{"compound": "Ni2RhIr2", "space_group": "C2/m, monoclinic", "method": "r2SCAN+rVV10", "crystallographic density D_x [g/cm^3]": 15.96, "formation energy with respect to competing phases [meV per atom]": 33, "energy of cohesion [eV per atom]": 6.15, "density of states at the Fermi level [per eV per atom]": 1.12}
{"compound": "Sc2ZrMo2C5", "space_group": "R3m, rhombohedral", "method": "PBEsol with the coupling to phonons", "Sommerfeld constant γ [mJ/(mol K²)]": 24.56}
{"compound": "Cu2GeTe3(100) surface", "space_group": "Pnma, orthorhombic", "method": "r²SCAN", "remark": "perhaps lowered by a distortion", "surface energy per unit area [J m-2]": 0.20}
{"compound": "KZnGaAs2", "space_group": "Pnma, orthorhombic", "method": "HSE06+D3", "calculated band-gap energy [eV]": 0.80}
{"compound": "SrNi2Ge(0001) surface", "space_group": "P63/mmc, hexagonal", "system": "without spin polarization", "method": "r²SCAN", "workfunction [eV]": 2.38}
{"compound": "MgSnP2", "space_group": "P-4m2", "system": "(112) surface", "method": "r²SCAN", "surface energy per unit area [J m-2]": 0.78}
{"compound": "Mg3AlB6O", "space_group": "R3m, rhombohedral", "system": "spin-orbit: if heavy", "method": "r²SCAN", "phonon-limited resistivity at room temperature along the most conductive direction (r2SCAN, with any spin-orbit correction) [μΩ·cm]": 6.84, "ρ_max/ρ_min over directions (r2SCAN, SOC-corrected where applicable)": 8.86, "electrical resistivity due to phonon scattering at 77 K in the Ziman approximation, using r2SCAN with any correction for spin-orbit interaction [μΩ·cm]": 0.20, "relative temperature coefficient of the electron-phonon resistivity, d(ln ρ)/dT, at room temperature [% per K]": 0.624, "electron Drude lifetime τ_D at room temperature from r2SCAN, with spin–orbit correction if any [fs]": 25.0, "bare plasma frequency from the r2SCAN functional, after any correction for spin-orbit effects [eV]": 4.49}
{"compound": "LiZrSe2", "space_group": "Fd-3m, cubic", "method": "r²SCAN", "crystallographic density D_x [g/cm^3]": 5.27, "formation energy with respect to competing phases [meV per atom]": 49, "energy of cohesion [eV per atom]": 4.60, "density of states at the Fermi level [per eV per atom]": 0.43}
{"compound": "Bi2O3", "space_group": "Pnma, orthorhombic", "method": "r2SCANh, of the electrons alone, at long wavelengths", "double refraction": 0.396, "refractive index": 2.331, "observed": "Bi2O3 (P21/c): refractive index = 2.45 (at 589 nm)"}
{"compound": "HfTaCN", "space_group": "R-3m", "method": "r2SCAN, for the best-conducting or the mean polarisation", "remark": "above a zero of ε1 at 2.83 eV that is too damped to count", "lowest plasmon excitation energy (polarization-averaged or polarized along the best-conducting direction) [eV]": 23.16}
{"compound": "marcasite FeS2", "system": "temperature: 600, bands: hse06, doping: 21", "method": "r2SCAN's bands fitted to HSE06's (with spin-orbit coupling)", "HSE06+SOC band gap of the bands used (negative for band overlap) [eV]": 2.24}
{"compound": "NaSc2AsS2(0001) surface", "space_group": "R3m, rhombohedral", "method": "r²SCAN", "surface energy per unit area [J m-2]": 0.63}
{"compound": "LuScAl2O6", "space_group": "Pmn21, orthorhombic", "method": "r2SCAN with the gap of HSE06, with independent particles", "largest principal refractive index in the long-wavelength limit": 1.93, "E_0 (Wemple-DiDomenico model) [eV]": 11.6}
{"compound": "rock-salt BaS", "method": "r²SCAN", "bulk modulus K [GPa]": 45, "observed": "bulk modulus = 55.1 GPa (high-pressure X-ray diffraction)"}
{"compound": "Be2GeS4", "space_group": "I-42m", "system": "temperature: 300", "method": "r²SCAN", "κ_L along the highest-κ direction at room temperature (r2SCAN, BTE) [W m-1 K-1]": 30.77, "κ_L (avg., isotopically pure, 300 K, r2SCAN-BTE) [W m-1 K-1]": 26.54, "four-phonon scattering fraction for heat-carrying modes at room temperature from the Boltzmann transport equation with r2SCAN [%]": 3.2, "phonon mean free path at 50% cumulative lattice thermal conductivity at room temperature (BTE, r2SCAN) [nm]": 139.6, "a-axis lattice thermal conductivity at room temperature (r2SCAN, phonon BTE) [W m-1 K-1]": 21.73, "κ_ph(300 K) parallel to b from the Peierls–Boltzmann equation at the r²SCAN level [W m-1 K-1]": 21.73}
{"compound": "LiAgBeSiTe4", "space_group": "I-4", "method": "DD-RSH-CAM with spin-orbit coupling", "calculated band-gap energy [eV]": 2.06}